Simulation summary

Task: estimate the revTPSS result for Pd3Ag3Zn2Al4 (P-3m1).
Answer: magnetic moment 0.0 μB per atom

Q: What does r2SCAN meta-GGA give for Fe3LiRh4 (Im-3m)?
A: The magnetic moment is 1.7 μB per atom.

Q: What does r2SCAN meta-GGA give for C2NReTaW (Amm2)?
A: The magnetic moment is 0.0 μB per atom.

Task: estimate the r2SCAN meta-GGA result for Al7O9 (C2/m).
Answer: magnetic moment 0.0 μB per atom

Task: estimate the r2SCANh result for Cu15GaMg8S8Se24Si8 (P1).
Answer: magnetic moment 0.0 μB per atom

Task: estimate the r2SCAN+rVV10 result for Mo4SbTe7 (C2/m).
Answer: magnetic moment 0.0 μB per atom

Q: What does r2SCAN+rVV10 give for Cl5Tl3Zn (I4/mcm)?
A: The magnetic moment is 0.0 μB per atom.

Task: estimate the HSEsol result for F6NiZn (R-3).
Answer: magnetic moment 0.0 μB per atom

Task: estimate the GGA-PBEsol result for Ni2In2Al (P-3m1).
Answer: magnetic moment 0.0 μB per atom

Q: What does r2SCAN+U give for O3W (P63cm)?
A: The magnetic moment is 0.0 μB per atom.

Q: What does r2SCAN+rVV10 give for BiGaO3 (Pcca)?
A: The magnetic moment is 0.0 μB per atom.

Q: What does r2SCAN meta-GGA give for B4Pr (P4/mbm) (remark: 4f moments left out)?
A: The magnetic moment is 0.0 μB per atom.
Experimentally, it has a saturation moment per atom of 0.42 μB (magnetization).

Task: estimate the r2SCAN meta-GGA result for CdHfO3 (Pnma).
Answer: magnetic moment 0.0 μB per atom

Q: What does r2SCAN meta-GGA give for O28Rb6Ta5V5 (Cm)?
A: The magnetic moment is 0.0 μB per atom.

Q: What does r2SCAN meta-GGA give for Li3Ni2 (R-3m) (remark: the magnetic order is undecided)?
A: The magnetic moment is 0.1 μB per atom.

Task: estimate the r2SCAN+rVV10 result for AcSi2 (P42/mmc).
Answer: magnetic moment 0.0 μB per atom

Q: What does r2SCAN meta-GGA give for N8RbTa2Zr5 (R-3m)?
A: The magnetic moment is 0.0 μB per atom.

Task: estimate the r2SCAN meta-GGA result for Co3Nb20Pt6Si (Pm).
Answer: magnetic moment 0.0 μB per atom

Task: estimate the r2SCAN meta-GGA result for InPd2Ti (Fm-3m).
Answer: magnetic moment 0.0 μB per atom

Task: estimate the GGA-PBEsol result for CdF6Mg2 (P42/mnm).
Answer: magnetic moment 0.0 μB per atom

Q: What does r2SCAN meta-GGA give for As4KRh4Sr (Cmmm)?
A: The magnetic moment is 0.0 μB per atom.

Task: estimate the r2SCAN meta-GGA result for CuHgNb4W4 (C2/m).
Answer: magnetic moment 0.0 μB per atom

Q: What does r2SCAN meta-GGA give for CoPZr4 (P4/mcc)?
A: The magnetic moment is 0.0 μB per atom.

Task: estimate the r2SCAN meta-GGA result for Ge5Ir2 (C2/c).
Answer: magnetic moment 0.0 μB per atom

Task: estimate the r2SCAN meta-GGA result for AlMgNaP2 (P21/c).
Answer: magnetic moment 0.0 μB per atom

Q: What does r2SCAN meta-GGA give for FeB (Pnma)?
A: The magnetic moment is 1.0 μB per atom.
In experiments on FeB (FeB type, Pnma), the saturation moment per atom is 0.56 μB (bulk magnetic measurements).

Q: What does r2SCAN meta-GGA give for Ho2ZrOs2Si3 (Cmcm) (remark: 4f moments left out)?
A: The magnetic moment is 0.0 μB per atom.

Q: What does r2SCAN meta-GGA give for K2HfZr3N6 (Amm2)?
A: The magnetic moment is 0.0 μB per atom.

Q: What does rev-vdW-DF2 give for Bi4Po7Sn (P-3m1)?
A: The magnetic moment is 0.0 μB per atom.

Task: estimate the r2SCAN meta-GGA result for Mn2Rh2Sb (P-3m1).
Answer: magnetic moment 0.0 μB per atom

Q: What does r2SCAN meta-GGA give for As8GaSi7V8 (P-4m2)?
A: The magnetic moment is 0.0 μB per atom.

Task: estimate the r2SCAN meta-GGA result for Ta14Ni35Pd6Cu (Pm).
Answer: magnetic moment 0.0 μB per atom